First-principles data

Within DFT-r2SCAN, BaSc₄Au₃Sb (P4/nmm, No. 129) is found to have a volume per atom of 24.3 Å^3/atom. Within r²SCAN+U+rVV10, Ca₂FeO₃Cl (P4/nmm, No. 129) is found to have a volume per atom of 14.2 Å^3/atom. As measured, it has a volume of 14.44 Å³/atom (diffraction). Within DFT-r2SCAN, HfPdAs (P-62m, No. 189) is found to have a volume per atom of 17.0 Å^3/atom. Within DFT-r2SCAN, KWO₃ (Pm-3m, No. 221) is found to have a volume per atom of 12.1 Å^3/atom. Within DFT-r2SCAN, RbTlMg2F6 (Fm-3m) is found to have a volume per atom of 13.5 Å^3/atom. Within DFT-r2SCAN, Li₂PbZnO₄ (I-4, No. 82) is found to have a volume per atom of 12.3 Å^3/atom. CrB-type yttrium monosilicide was studied in DFT-r2SCAN, where its volume per atom equals 21.7 Å^3/atom. Within DFT-r2SCAN, cesium hexafluoroantimonate (R-3, No. 148) is found to have a volume per atom of 18.1 Å^3/atom. In experiments on it, the volume is 18.62 Å³/atom (diffraction).